Relaxed structures from a DFT study of Re on Hf's site in HfS2 (P-3m1)

They can include metastable forms and reference structures, such as a clean host or a free molecule. Learned potentials proposed many of the starting structures, and made any amorphous part.

A periodic cell (Hf17ReS36, charge +3), relaxed in r2SCAN+rVV10 with forces of up to 0.12 eV/Å left:
54
Lattice="10.8913 0 0 5.4457 9.4321 0 0 0 11.7602" pbc="T T T"
Hf 7.23 0.021 0.027
Hf 5.466 3.145 0.131
Hf 10.903 6.282 0.056
Re 10.834 0.024 0.388
S 12.734 5.216 1.445
S 3.615 2.078 1.478
S 7.308 2.083 1.48
S 9.067 5.227 1.453
S 5.463 5.269 1.468
S 10.908 8.394 1.46
S 7.154 8.462 1.504
S 10.894 1.956 1.55
S 14.649 8.404 1.561
S 1.794 1.05 4.38
S 9.085 1.043 4.376
S 5.443 1.059 4.388
S 3.629 4.191 4.399
S 7.251 4.188 4.388
S 10.89 4.168 4.362
S 5.433 7.359 4.381
S 9.047 7.351 4.358
S 12.726 7.353 4.363
Hf 3.635 0.011 5.819
Hf 7.243 0.007 5.83
Hf 5.441 3.144 5.829
Hf 9.067 3.153 5.823
Hf 12.704 3.153 5.837
Hf 7.261 6.278 5.819
Hf 10.886 6.289 5.762
Hf 14.509 6.278 5.831
Hf 10.884 0.007 5.869
S 9.089 5.255 7.236
S 12.675 5.258 7.245
S 10.884 8.363 7.235
S 3.617 2.089 7.266
S 7.268 2.093 7.265
S 10.881 2.11 7.268
S 5.442 5.254 7.263
S 7.265 8.378 7.254
S 14.505 8.386 7.264
S 3.675 4.163 10.335
S 7.254 4.175 10.345
S 5.475 1.067 10.352
S 10.905 4.156 10.374
S 9.076 7.347 10.371
S 12.748 7.357 10.384
S 9.267 0.938 10.49
S 1.683 0.96 10.471
S 5.447 7.513 10.473
Hf 3.658 0.033 11.741
Hf 1.881 3.146 11.727
Hf 9.052 3.17 11.741
Hf 3.652 6.244 11.746
Hf 7.256 6.287 11.736

A periodic cell (Hf17ReS36, charge +1, atomic moments summing to 1.9 μB), relaxed in r2SCAN+rVV10:
54
Lattice="10.8913 0 0 5.4457 9.4321 0 0 0 11.7602" pbc="T T T"
Hf 5.441 3.136 0.036
Hf 10.898 6.29 0.026
Hf 14.537 6.317 0.036
Hf 12.737 9.429 0.035
Re 0.045 0.033 0.113
S 10.9 1.995 1.429
S 3.621 2.086 1.442
S 7.295 2.102 1.441
S 9.066 5.224 1.423
S 12.709 5.231 1.441
S 5.468 5.252 1.44
S 7.182 8.432 1.426
S 10.891 8.387 1.441
S 14.603 8.433 1.462
S 1.802 1.041 4.416
S 9.07 1.046 4.436
S 5.445 1.053 4.431
S 3.632 4.189 4.436
S 7.253 4.187 4.434
S 10.884 4.182 4.42
S 5.442 7.334 4.437
S 9.062 7.334 4.419
S 12.71 7.339 4.428
Hf 10.884 6.287 5.847
Hf 7.254 0 5.868
Hf 5.445 3.142 5.875
Hf 9.067 3.143 5.868
Hf 12.702 3.146 5.862
Hf 3.627 6.284 5.868
Hf 7.255 6.281 5.87
Hf 9.077 9.43 5.857
Hf 16.328 9.429 5.874
S 3.618 2.087 7.299
S 7.258 2.091 7.311
S 10.889 2.096 7.298
S 5.441 5.24 7.312
S 9.079 5.241 7.298
S 12.694 5.237 7.292
S 7.262 8.384 7.295
S 10.881 8.376 7.293
S 14.514 8.381 7.306
S 5.468 1.052 10.342
S 3.656 4.205 10.342
S 7.264 4.191 10.321
S 10.9 4.18 10.338
S 9.074 7.345 10.338
S 1.747 1.004 10.373
S 9.196 0.973 10.38
S 12.728 7.347 10.355
S 5.445 7.463 10.383
Hf 3.649 0.015 11.735
Hf 9.066 3.136 11.727
Hf 1.842 3.152 11.728
Hf 7.251 6.292 11.735

A periodic cell (Hf17ReS36, charge -1, atomic moments summing to 1.8 μB), relaxed in r2SCAN+rVV10 with forces of up to 0.13 eV/Å left:
54
Lattice="10.8913 0 0 5.4457 9.4321 0 0 0 11.7602" pbc="T T T"
Re 0.055 0.013 0
Hf 7.338 0.001 0.004
Hf 3.658 6.33 0.028
Hf 7.252 6.318 0.023
Hf 10.889 6.309 0.029
Hf 8.956 9.43 0
S 10.899 2.023 1.413
S 3.605 2.093 1.418
S 7.278 2.101 1.432
S 5.452 5.225 1.437
S 9.091 5.23 1.43
S 12.71 5.24 1.422
S 10.897 8.404 1.407
S 14.61 8.412 1.434
S 7.196 8.378 1.455
S 1.816 1.046 4.446
S 9.074 1.048 4.447
S 5.445 1.052 4.449
S 7.257 4.189 4.449
S 10.89 4.188 4.441
S 9.071 7.338 4.444
S 12.71 7.337 4.445
S 3.633 4.189 4.451
S 5.446 7.335 4.452
Hf 3.629 0.001 5.882
Hf 7.26 0.002 5.878
Hf 10.89 0 5.879
Hf 1.814 3.139 5.878
Hf 5.446 3.143 5.89
Hf 9.074 3.142 5.88
Hf 3.632 6.286 5.882
Hf 7.258 6.285 5.881
Hf 10.89 6.287 5.871
S 3.628 2.095 7.318
S 7.262 2.094 7.32
S 10.888 2.097 7.308
S 5.445 5.239 7.322
S 9.077 5.239 7.311
S 12.703 5.237 7.308
S 7.26 8.382 7.31
S 10.89 8.38 7.309
S 14.52 8.383 7.311
S 1.76 1.047 10.292
S 9.173 1.035 10.337
S 3.641 4.208 10.334
S 7.263 4.197 10.333
S 10.89 4.209 10.32
S 9.062 7.332 10.326
S 12.732 7.34 10.336
S 5.448 1.027 10.353
S 5.47 7.42 10.359
Hf 5.453 3.126 11.719
Hf 9.1 3.104 11.742
Hf 12.686 3.112 11.734

A periodic cell (Hf17ReS36, charge -3), relaxed in r2SCAN+rVV10:
54
Lattice="10.8913 0 0 5.4457 9.4321 0 0 0 11.7602" pbc="T T T"
Re 11.038 0.308 0.002
Hf 12.581 2.939 0.002
Hf 9.185 2.995 0.024
Hf 3.664 6.325 0.009
Hf 12.774 9.43 0.016
Hf 10.902 6.282 0.085
S 3.625 2.08 1.419
S 7.256 2.085 1.428
S 5.44 5.217 1.431
S 9.06 5.242 1.434
S 12.732 5.243 1.426
S 7.156 8.448 1.432
S 10.877 8.416 1.399
S 14.653 8.499 1.367
S 10.882 2.115 1.601
S 9.073 7.351 4.447
S 1.816 1.061 4.457
S 5.452 1.071 4.457
S 9.075 1.064 4.46
S 3.636 4.207 4.46
S 7.261 4.204 4.457
S 10.891 4.208 4.457
S 5.444 7.35 4.457
S 12.715 7.353 4.45
Hf 3.633 0.01 5.886
Hf 7.264 0.006 5.887
Hf 10.891 0.007 5.891
Hf 9.075 3.148 5.895
Hf 12.705 3.148 5.89
Hf 5.449 3.155 5.903
Hf 7.26 6.296 5.89
Hf 10.893 6.3 5.881
Hf 14.524 6.296 5.896
S 3.633 2.101 7.323
S 7.261 2.097 7.332
S 10.892 2.101 7.322
S 12.703 5.247 7.32
S 5.448 5.25 7.336
S 9.079 5.251 7.322
S 7.265 8.387 7.319
S 10.891 8.388 7.324
S 14.519 8.386 7.327
S 1.823 1.066 10.166
S 5.454 1.029 10.33
S 9.17 1.02 10.311
S 10.884 4.189 10.348
S 9.065 7.325 10.341
S 12.701 7.327 10.342
S 3.619 4.22 10.352
S 7.282 4.195 10.361
S 5.475 7.519 10.426
Hf 3.432 0.01 11.74
Hf 5.428 3.12 11.681
Hf 7.24 6.309 11.756

A periodic cell (Hf17ReS36, atomic moments summing to 2.7 μB), relaxed in r2SCAN+rVV10 with forces of up to 0.11 eV/Å left:
54
Lattice="10.8913 0 0 5.4457 9.4321 0 0 0 11.7602" pbc="T T T"
Re 0.01 0.002 0.003
Hf 7.295 0.011 0.003
Hf 9.091 3.138 0
Hf 3.655 6.308 0.005
Hf 7.263 6.302 0.003
Hf 10.899 6.293 0.02
Hf 9.059 9.429 0.001
S 10.893 2.021 1.413
S 3.629 2.094 1.426
S 7.279 2.098 1.434
S 5.457 5.243 1.43
S 9.083 5.24 1.439
S 12.714 5.242 1.432
S 7.2 8.421 1.416
S 10.902 8.387 1.431
S 14.599 8.427 1.416
S 1.813 1.048 4.445
S 9.074 1.048 4.445
S 5.444 1.052 4.449
S 3.631 4.189 4.447
S 7.256 4.189 4.443
S 10.888 4.187 4.437
S 5.444 7.334 4.446
S 9.07 7.335 4.44
S 12.708 7.336 4.438
Hf 5.445 3.146 5.886
Hf 9.072 3.144 5.877
Hf 12.703 3.144 5.877
Hf 3.628 6.286 5.879
Hf 7.258 6.283 5.878
Hf 10.89 6.285 5.869
Hf 9.073 9.431 5.878
Hf 12.706 9.43 5.878
Hf 16.334 9.431 5.878
S 3.626 2.094 7.315
S 7.261 2.092 7.317
S 10.887 2.096 7.31
S 5.442 5.243 7.32
S 9.077 5.24 7.31
S 12.702 5.24 7.31
S 7.258 8.379 7.309
S 10.889 8.378 7.308
S 14.519 8.381 7.311
S 1.754 1.011 10.349
S 5.452 1.044 10.33
S 9.156 1.018 10.35
S 3.641 4.193 10.335
S 7.267 4.195 10.328
S 10.896 4.19 10.33
S 9.079 7.34 10.332
S 12.72 7.344 10.34
S 5.46 7.414 10.351
Hf 5.454 3.135 11.747
Hf 12.696 3.131 11.759

A periodic cell (Hf17ReS36, charge +2, atomic moments summing to 1 μB), relaxed in r2SCAN+rVV10:
54
Lattice="10.8913 0 0 5.4457 9.4321 0 0 0 11.7602" pbc="T T T"
Hf 10.894 6.285 0.039
Hf 9.112 9.425 0.028
Hf 5.447 3.124 0.088
Re 10.94 0.147 0.306
S 5.455 5.249 1.449
S 9.067 5.212 1.43
S 12.728 5.21 1.435
S 14.622 8.42 1.439
S 3.607 2.091 1.46
S 7.31 2.084 1.452
S 7.176 8.434 1.487
S 10.913 8.379 1.461
S 10.895 1.983 1.566
S 1.798 1.045 4.395
S 9.084 1.046 4.399
S 5.443 1.058 4.406
S 3.631 4.191 4.414
S 7.252 4.191 4.408
S 10.886 4.179 4.39
S 5.443 7.339 4.418
S 9.056 7.339 4.389
S 12.719 7.342 4.389
Hf 3.633 0 5.835
Hf 7.25 0.001 5.838
Hf 5.446 3.148 5.85
Hf 9.065 3.15 5.845
Hf 12.704 3.153 5.847
Hf 10.885 6.289 5.806
Hf 14.518 6.284 5.849
Hf 7.255 6.28 5.851
Hf 16.33 9.428 5.871
S 3.618 2.087 7.278
S 7.263 2.088 7.284
S 10.885 2.103 7.279
S 5.44 5.244 7.295
S 9.089 5.247 7.272
S 12.685 5.248 7.27
S 7.267 8.384 7.281
S 10.887 8.373 7.26
S 14.507 8.385 7.283
S 3.657 4.157 10.325
S 7.247 4.178 10.322
S 9.241 0.973 10.444
S 5.444 1.055 10.354
S 10.904 4.161 10.355
S 9.072 7.348 10.366
S 12.727 7.338 10.356
S 5.462 7.463 10.415
S 1.669 0.936 10.455
Hf 1.874 3.19 11.722
Hf 9.024 3.176 11.707
Hf 3.68 6.306 11.74
Hf 7.228 6.296 11.739
Hf 7.271 0.005 11.756

A periodic cell (Hf17ReS36, charge +2, atomic moments summing to 1.1 μB), relaxed in r2SCAN+rVV10 with forces of up to 0.11 eV/Å left:
54
Lattice="10.8913 0 0 5.4457 9.4321 0 0 0 11.7602" pbc="T T T"
Hf 5.431 3.129 0.017
Hf 9.041 9.422 0.004
Hf 12.67 9.417 0.022
Hf 7.258 6.292 0.079
Hf 14.493 6.272 0.056
S 10.886 1.942 1.403
S 3.584 2.085 1.431
S 7.273 2.082 1.436
S 12.683 5.219 1.445
S 7.149 8.44 1.426
S 10.866 8.367 1.442
S 14.591 8.437 1.421
S 5.426 5.235 1.457
S 9.068 5.21 1.451
S 1.813 1.038 4.448
S 9.072 1.036 4.448
S 10.89 4.173 4.436
S 5.447 1.049 4.457
S 3.638 4.181 4.461
S 7.251 4.178 4.457
S 5.443 7.325 4.464
S 9.067 7.329 4.454
S 12.716 7.334 4.453
Hf 5.445 3.134 5.908
Hf 9.076 3.14 5.883
Hf 12.704 3.142 5.888
Hf 3.627 6.27 5.895
Hf 7.256 6.27 5.895
Hf 10.891 6.274 5.874
Hf 5.442 9.426 5.888
Hf 9.081 9.43 5.885
Hf 12.698 9.424 5.894
S 3.617 2.086 7.332
S 7.268 2.087 7.333
S 10.887 2.089 7.32
S 5.441 5.234 7.343
S 9.081 5.229 7.321
S 12.698 5.229 7.324
S 7.26 8.379 7.325
S 10.888 8.365 7.319
S 14.519 8.379 7.335
S 1.716 0.983 10.345
S 5.43 1.036 10.34
S 9.142 0.965 10.349
S 3.623 4.197 10.341
S 10.87 4.175 10.322
S 9.028 7.319 10.349
S 12.716 7.328 10.344
S 7.256 4.195 10.354
S 5.434 7.46 10.367
Hf 9.071 3.122 11.742
Hf 12.688 3.12 11.724
Re 16.285 9.405 11.738
Hf 10.884 6.279 11.758

A periodic cell (Hf17ReS36, charge -1, atomic moments summing to 1.8 μB), relaxed in r2SCAN+rVV10 with forces of up to 0.11 eV/Å left:
54
Lattice="10.8913 0 0 5.4457 9.4321 0 0 0 11.7602" pbc="T T T"
Hf 7.281 6.306 0.027
Hf 10.918 6.327 0.038
Hf 3.697 6.359 0.033
S 10.948 2.027 1.401
S 3.627 2.106 1.409
S 7.3 2.106 1.416
S 5.471 5.23 1.435
S 9.118 5.225 1.427
S 12.744 5.25 1.418
S 10.918 8.411 1.411
S 14.656 8.441 1.406
S 7.241 8.367 1.481
S 1.827 1.051 4.444
S 5.458 1.059 4.443
S 9.085 1.052 4.44
S 3.646 4.196 4.446
S 7.269 4.196 4.442
S 10.901 4.194 4.439
S 5.455 7.341 4.447
S 9.083 7.343 4.442
S 12.723 7.345 4.441
Hf 0.007 0.005 5.875
Hf 3.643 0.008 5.876
Hf 7.272 0.009 5.875
Hf 1.826 3.145 5.875
Hf 5.459 3.149 5.883
Hf 9.082 3.145 5.875
Hf 3.644 6.293 5.878
Hf 7.268 6.29 5.876
Hf 10.903 6.294 5.87
S 3.642 2.101 7.313
S 7.273 2.099 7.317
S 10.899 2.103 7.303
S 5.456 5.244 7.317
S 9.088 5.244 7.305
S 12.715 5.243 7.305
S 7.272 8.388 7.304
S 10.903 8.387 7.306
S 14.529 8.389 7.309
S 5.473 1.034 10.346
S 9.212 1.018 10.35
S 1.801 1.075 10.271
S 3.667 4.226 10.325
S 7.295 4.198 10.329
S 10.914 4.22 10.315
S 9.078 7.34 10.334
S 12.748 7.342 10.334
S 5.508 7.424 10.352
Hf 1.821 3.143 11.721
Hf 5.461 3.125 11.709
Hf 9.129 3.098 11.724
Re 0.156 0.014 11.757
Hf 3.477 0.001 11.757
Hf 7.326 0.008 11.755

A periodic cell (Hf17ReS36, charge -2, atomic moments summing to 1 μB), relaxed in r2SCAN+rVV10:
54
Lattice="10.8913 0 0 5.4457 9.4321 0 0 0 11.7602" pbc="T T T"
Re 0.22 0.118 0.037
Hf 9.11 3.077 0.016
Hf 3.665 6.304 0.043
Hf 7.237 6.298 0.02
Hf 8.882 9.408 -0.001
Hf 12.774 9.421 0.036
Hf 10.914 6.289 0.081
S 3.614 2.065 1.434
S 7.253 2.079 1.449
S 5.448 5.196 1.45
S 12.729 5.21 1.432
S 10.894 8.389 1.426
S 14.668 8.446 1.393
S 10.873 2.038 1.505
S 9.078 5.216 1.452
S 7.213 8.36 1.498
S 1.825 1.037 4.462
S 5.463 1.045 4.462
S 9.086 1.04 4.46
S 3.648 4.185 4.465
S 7.27 4.18 4.465
S 10.903 4.179 4.458
S 5.456 7.326 4.464
S 9.086 7.327 4.458
S 12.725 7.328 4.455
Hf 1.826 3.131 5.89
Hf 5.455 3.134 5.906
Hf 9.086 3.129 5.895
Hf 3.644 6.279 5.896
Hf 7.269 6.28 5.897
Hf 10.903 6.278 5.883
Hf 5.454 9.42 5.895
Hf 9.086 9.425 5.891
Hf 12.719 9.42 5.888
S 3.638 2.084 7.327
S 7.271 2.083 7.331
S 10.904 2.088 7.322
S 5.455 5.232 7.335
S 9.089 5.234 7.324
S 12.713 5.229 7.321
S 7.275 8.378 7.324
S 10.898 8.372 7.321
S 14.528 8.373 7.327
S 1.838 1.044 10.199
S 10.88 4.169 10.35
S 5.465 1.002 10.356
S 9.211 1.007 10.386
S 3.629 4.196 10.357
S 7.269 4.177 10.358
S 9.069 7.306 10.353
S 12.72 7.315 10.358
S 5.494 7.447 10.401
Hf 5.415 3.091 11.71
Hf 1.725 2.966 11.752

A periodic cell (Hf17ReS36, charge -2, atomic moments summing to 1 μB), relaxed in r2SCAN+rVV10:
54
Lattice="10.8913 0 0 5.4457 9.4321 0 0 0 11.7602" pbc="T T T"
Hf 12.631 3.048 0
Hf 10.91 6.271 0.041
S 7.122 8.482 1.321
S 3.639 2.093 1.396
S 7.261 2.086 1.388
S 5.449 5.237 1.392
S 9.067 5.242 1.401
S 12.741 5.273 1.404
S 10.88 8.412 1.39
S 14.589 8.491 1.374
S 10.925 2.144 1.561
S 1.82 1.058 4.43
S 5.446 1.063 4.425
S 9.075 1.061 4.423
S 3.632 4.198 4.427
S 7.256 4.202 4.424
S 10.892 4.204 4.428
S 5.448 7.346 4.421
S 9.071 7.348 4.421
S 12.712 7.348 4.418
Hf 10.89 6.301 5.849
Hf 3.631 0.009 5.858
Hf 7.263 0.009 5.853
Hf 10.892 0.007 5.855
Hf 12.702 3.15 5.86
Hf 5.444 3.153 5.864
Hf 9.073 3.151 5.856
Hf 3.634 6.296 5.855
Hf 7.259 6.297 5.86
S 3.626 2.105 7.294
S 7.258 2.104 7.289
S 10.886 2.104 7.29
S 5.443 5.253 7.296
S 9.077 5.252 7.289
S 12.701 5.254 7.284
S 7.261 8.394 7.292
S 10.89 8.392 7.287
S 14.519 8.39 7.283
S 9.045 1.03 10.178
S 5.418 1.042 10.296
S 1.739 1.053 10.297
S 3.62 4.223 10.316
S 7.276 4.2 10.306
S 10.904 4.187 10.32
S 9.089 7.33 10.31
S 12.704 7.333 10.306
S 5.452 7.529 10.387
Hf 7.341 0.012 11.72
Re 10.774 0.301 11.721
Hf 9.202 2.933 11.741
Hf 5.447 3.143 11.66
Hf 7.28 6.269 11.726
Hf 3.699 6.351 11.696
Hf 8.999 9.41 11.759

A periodic cell (Hf17ReS36, charge -3), relaxed in r2SCAN+rVV10 with forces of up to 0.13 eV/Å left:
54
Lattice="10.8913 0 0 5.4457 9.4321 0 0 0 11.7602" pbc="T T T"
Hf 10.927 6.299 0.055
S 7.113 8.466 1.297
S 3.659 2.091 1.395
S 7.284 2.092 1.389
S 5.482 5.227 1.391
S 9.093 5.222 1.383
S 12.744 5.247 1.407
S 10.912 8.419 1.374
S 10.926 2.06 1.497
S 14.57 8.425 1.497
S 1.832 1.049 4.419
S 9.09 1.047 4.409
S 5.461 1.06 4.415
S 3.651 4.199 4.415
S 7.266 4.195 4.414
S 10.902 4.192 4.408
S 5.461 7.336 4.419
S 9.085 7.344 4.41
S 12.73 7.346 4.411
Hf 7.275 0.008 5.843
Hf 1.826 3.146 5.838
Hf 9.084 3.142 5.844
Hf 10.902 6.293 5.829
Hf 0.015 0.002 5.853
Hf 3.643 0.004 5.852
Hf 5.455 3.148 5.863
Hf 3.647 6.29 5.852
Hf 7.274 6.294 5.854
S 3.63 2.101 7.285
S 7.262 2.104 7.28
S 10.905 2.108 7.275
S 5.455 5.249 7.293
S 9.09 5.249 7.282
S 12.707 5.245 7.273
S 7.272 8.392 7.295
S 10.895 8.382 7.277
S 14.525 8.387 7.274
S 9.052 1.072 10.094
S 1.682 1.02 10.34
S 5.441 1.028 10.293
S 3.633 4.218 10.334
S 7.282 4.204 10.3
S 10.93 4.194 10.313
S 9.117 7.325 10.301
S 12.751 7.33 10.312
S 5.451 7.505 10.365
Hf 5.477 3.11 11.649
Hf 7.507 0.027 11.704
Re 10.617 0.19 11.749
Hf 9.207 2.92 11.708
Hf 1.787 3.073 11.735
Hf 7.29 6.282 11.737
Hf 3.725 6.401 11.738
Hf 9.031 9.414 11.742

A periodic cell (Hf17ReS36, charge -1, atomic moments summing to 1.8 μB), relaxed in r2SCAN+rVV10 with forces of up to 0.11 eV/Å left:
54
Lattice="10.8913 0 0 5.4457 9.4321 0 0 0 11.7602" pbc="T T T"
Hf 7.33 0.006 0.043
Re 0.075 0.127 0.006
Hf 12.607 2.988 0.007
Hf 9.082 3.135 0.04
Hf 3.65 6.317 0.004
Hf 10.92 6.286 0.043
S 3.621 2.078 1.421
S 7.246 2.109 1.448
S 12.719 5.238 1.418
S 5.453 5.254 1.43
S 9.066 5.275 1.433
S 10.9 8.405 1.431
S 7.207 8.457 1.413
S 14.622 8.46 1.408
S 10.843 2.076 1.499
S 9.074 7.348 4.449
S 1.815 1.057 4.457
S 5.449 1.062 4.457
S 9.075 1.059 4.458
S 3.635 4.201 4.46
S 7.261 4.198 4.46
S 10.892 4.199 4.453
S 5.447 7.345 4.455
S 12.712 7.348 4.451
Hf 3.631 0.011 5.887
Hf 7.263 0.01 5.888
Hf 10.89 0.007 5.888
Hf 5.447 3.153 5.899
Hf 9.078 3.15 5.891
Hf 12.707 3.151 5.889
Hf 7.26 6.297 5.89
Hf 10.892 6.297 5.879
Hf 14.525 6.298 5.889
S 3.629 2.104 7.326
S 7.264 2.104 7.329
S 10.894 2.103 7.321
S 5.447 5.252 7.329
S 9.078 5.251 7.319
S 12.705 5.251 7.317
S 7.263 8.394 7.317
S 10.891 8.391 7.317
S 14.52 8.393 7.322
S 1.813 1.008 10.272
S 5.474 1.052 10.336
S 7.266 4.208 10.34
S 10.877 4.185 10.346
S 9.088 7.33 10.324
S 12.718 7.355 10.341
S 9.164 1.048 10.363
S 3.613 4.204 10.358
S 5.464 7.462 10.365
Hf 5.417 3.147 11.723
Hf 7.223 6.333 11.73
Hf 9.05 9.418 11.735

A periodic cell (Hf17ReS36, charge -2, atomic moments summing to 1.1 μB), relaxed in r2SCAN+rVV10:
54
Lattice="10.8913 0 0 5.4457 9.4321 0 0 0 11.7602" pbc="T T T"
Hf 7.346 0.009 0.016
Re 0.126 0.052 0.008
Hf 7.243 6.319 0.009
Hf 3.68 6.356 0.027
Hf 10.921 6.313 0.063
S 10.881 2.034 1.448
S 3.599 2.083 1.419
S 7.256 2.099 1.431
S 5.445 5.226 1.432
S 9.086 5.234 1.431
S 12.718 5.229 1.414
S 10.885 8.406 1.409
S 14.629 8.439 1.425
S 7.205 8.372 1.474
S 1.817 1.045 4.446
S 9.076 1.047 4.442
S 5.454 1.054 4.447
S 7.258 4.188 4.444
S 10.891 4.189 4.44
S 5.447 7.333 4.449
S 9.075 7.334 4.442
S 12.717 7.337 4.441
S 3.64 4.192 4.452
Hf -0.001 -0.001 5.881
Hf 3.63 0.001 5.877
Hf 7.262 -0.001 5.877
Hf 5.448 3.143 5.893
Hf 9.073 3.142 5.877
Hf 12.704 3.141 5.875
Hf 3.634 6.289 5.884
Hf 7.261 6.288 5.884
Hf 10.891 6.289 5.867
S 3.623 2.093 7.316
S 7.26 2.093 7.319
S 10.889 2.1 7.31
S 5.443 5.241 7.322
S 9.08 5.243 7.314
S 12.699 5.239 7.308
S 7.264 8.387 7.315
S 10.886 8.38 7.31
S 14.517 8.384 7.312
S 1.79 1.048 10.232
S 5.451 1.022 10.348
S 3.626 4.212 10.34
S 7.259 4.191 10.341
S 10.881 4.195 10.329
S 9.066 7.328 10.331
S 12.729 7.345 10.338
S 9.182 1.029 10.351
S 5.481 7.431 10.353
Hf 12.637 3.037 11.731
Hf 5.407 3.112 11.694
Hf 8.905 9.422 11.744
Hf 9.098 3.104 11.758

A periodic cell (Hf35ReS72, charge +3), relaxed in r2SCAN+rVV10:
108
Lattice="10.8913 -6.2881 -5.8801 0 12.5762 -5.8801 10.8913 6.2881 5.8801" pbc="T T T"
Re 10.858 6.306 -11.263
S 10.895 -2.151 -7.251
S 9.092 1.03 -7.271
S 12.714 1.029 -7.273
S 7.28 4.198 -7.293
S 10.901 4.198 -7.301
S 14.528 4.198 -7.297
S 9.089 7.335 -7.299
S 12.715 7.335 -7.301
S 5.443 7.351 -7.27
S 16.364 7.351 -7.273
S 3.6 10.503 -7.259
S 7.253 10.487 -7.273
S 10.904 10.474 -7.296
S 14.556 10.487 -7.273
S 18.208 10.514 -7.248
Hf 5.45 3.149 -5.869
Hf 9.091 3.143 -5.852
Hf 12.717 3.144 -5.856
Hf 14.535 6.293 -5.854
Hf 9.083 9.435 -5.855
Hf 12.723 9.433 -5.857
Hf 10.9 12.582 -5.869
Hf 7.268 0.036 -5.833
Hf 10.908 -0.009 -5.833
Hf 14.539 0.032 -5.829
Hf 3.663 6.28 -5.83
Hf 7.27 6.296 -5.849
Hf 10.902 6.292 -5.831
Hf 18.142 6.273 -5.829
Hf 5.444 9.441 -5.829
Hf 16.36 9.433 -5.831
Hf 7.294 12.562 -5.832
Hf 14.502 12.562 -5.832
S 9.088 -1.097 -4.411
S 12.72 -1.098 -4.419
S 7.272 2.1 -4.414
S 10.905 2.093 -4.421
S 14.536 2.103 -4.416
S 5.461 5.238 -4.412
S 9.086 5.239 -4.421
S 12.721 5.239 -4.423
S 16.344 5.236 -4.415
S 3.597 8.415 -4.412
S 7.27 8.387 -4.418
S 10.904 8.39 -4.423
S 14.537 8.385 -4.42
S 18.204 8.408 -4.412
S 9.092 11.527 -4.417
S 12.718 11.525 -4.416
S 1.716 11.599 -4.371
S 5.411 11.556 -4.416
S 16.393 11.551 -4.406
S 10.907 -4.311 -4.33
S 20.076 11.572 -4.322
S 5.452 1.071 -1.419
S 9.074 1.05 -1.403
S 12.738 1.05 -1.404
S 16.365 1.066 -1.415
S 3.663 4.183 -1.424
S 7.261 4.184 -1.394
S 10.904 4.191 -1.4
S 14.549 4.185 -1.393
S 18.154 4.174 -1.416
S 5.452 7.323 -1.405
S 9.088 7.337 -1.4
S 12.72 7.338 -1.399
S 16.356 7.324 -1.404
S 7.282 10.495 -1.403
S 10.905 10.498 -1.39
S 14.526 10.495 -1.401
S 9.106 13.616 -1.414
S 12.699 13.621 -1.409
S 20.175 0.933 -1.219
S 1.645 0.953 -1.235
S 10.891 16.979 -1.229
Hf 1.924 3.175 -0.051
Hf 3.702 0.062 -0.042
Hf 18.084 0.059 -0.017
Hf 9.1 3.15 0.039
Hf 12.708 3.152 0.039
Hf 19.888 3.183 -0.024
Hf 7.285 6.295 0.038
Hf 10.902 6.29 0.041
Hf 14.521 6.296 0.04
Hf 5.465 9.432 0.008
Hf 9.091 9.421 0.038
Hf 12.718 9.421 0.04
Hf 9.107 15.628 -0.04
Hf 12.695 15.644 -0.037
Hf 5.507 3.169 0.082
Hf 16.301 3.172 0.086
Hf 10.905 12.525 0.089
S 3.622 2.088 1.466
S 7.274 2.089 1.484
S 10.904 2.089 1.469
S 14.533 2.088 1.483
S 18.18 2.089 1.476
S 5.454 5.245 1.482
S 9.087 5.24 1.474
S 12.72 5.24 1.474
S 16.354 5.246 1.483
S 7.268 8.388 1.468
S 10.903 8.385 1.475
S 14.541 8.389 1.469
S 9.079 11.529 1.485
S 12.726 11.53 1.486
S 10.902 14.696 1.471
